Simulation summary

Within LDA, boron phosphide (P-6m2) is found to have a bulk modulus K of 74 GPa. In the lab, BP (F-43m) shows a bulk modulus of 173 GPa.

Within PBEsol, PbZnS2 (R-3m) (external pressure of 6 GPa) is found to have an average volume per atom of 19.4 Å³ per atom.

Within PET-OMat-S (machine-learned potential), Ga2Al4PAs5 (P3m1) is found to have an average volume per atom of 23.1 Å³ per atom.

Within WC, Ba2LaRuO6 (R-3) (external pressure of 2.5 GPa) is found to have a largest local spin magnetic moment μ_spin of 1.521 μB. In the lab, Ba2LaRuO6 (P-1) at ambient pressure shows an ordered moment of 1.96 μB (powder, for Ru, neutron diffraction).

Within optB88-vdW, AlBP2 (C2/m) is found to have an average volume per atom of 14.9 Å³ per atom.

SnCdS2 (P4/mmm) (+1% strain applied along the [100] axis) was studied in PET-OMAD-S (machine-learned potential) (remark: without LO-TO splitting), where its highest Γ-point phonon frequency equals 197 1/cm.

Within PBE+D3(BJ), tellurium (C2/m) (remark: doubtful) is found to have an average electron speed at the Fermi level of 8.308 10⁵ m/s.

Within r2SCAN, MgZnAsCl (P3m1) (external pressure of 1.5 GPa) is found to have an a-axis length of 4.627 Å, a c-axis lattice parameter of 4.925 Å, a mass per unit volume of 3.638 g/cc, a mean NN distance of 2.462 Å, a distance from zinc to the closest atom in its first coordination shell of 2.462 Å and a maximum first-shell Zn–neighbour separation r_max of 2.462 Å.